Simulation summary

beta-Li$_{3}$PO$_{4}$, at 3 GPa
functional: PET-OMat-S+D3(BJ) (machine-learned potential)
volume: 9.2 Å³ per atom
experiment: Li3PO4 (Pmn21) at ambient pressure: volume = 9.72 Å³/atom (diffraction)

In$_{2}$NP (R3m, rhombohedral)
functional: DFT (r2SCAN)
volume: 20.4 Å³ per atom

alpha-quartz GeO2 (P3221), +1% biaxial strain in the (10-10) plane
functional: PET-OMat-S (machine-learned potential)
volume: 14.6 Å³ per atom
experiment: unstrained GeO2 (P3221): volume = 13.53 Å³/atom (diffraction)

SiSe$_{2}$ (P$\bar{3}$m1, trigonal)
functional: DFT (LDA)
volume: 20.5 Å³ per atom
experiment: SiSe2 (Ibam): volume = 28.28 Å³/atom (diffraction)

PbZnS$_{2}$ (R$\bar{3}$m, rhombohedral)
functional: DFT-PBE
volume: 21.4 Å³ per atom

CsZnCl3 (R-3m)
functional: SevenNet-0 (machine-learned potential)
volume: 28.1 Å³ per atom

Ba2CuSe3 (P-6), at 3 GPa
functional: DFT-PBEsol
volume: 34.6 Å³ per atom

β-quartz SiO$_{2}$, -1% biaxial strain in the (10-10) plane
functional: DFT-PBE
volume: 13.8 Å³ per atom
experiment: unstrained SiO2 (P6222): volume = 13.23 Å³/atom (diffraction)

SnWO$_{5}$ (I4mm, tetragonal)
functional: SCAN
volume: 18.4 Å³ per atom

Lu4Co7Sn6 (Im-3m)
functional: DFT-PBE
volume: 17.8 Å³ per atom

Ru$_{2}$NiAl$_{3}$ (Pmmm, orthorhombic)
functional: r2SCAN+rVV10
volume: 12.7 Å³ per atom

Li3Sb (Fm-3m)
functional: SCAN
volume: 17.5 Å³ per atom
experiment: volume = 17.75 Å³/atom (diffraction)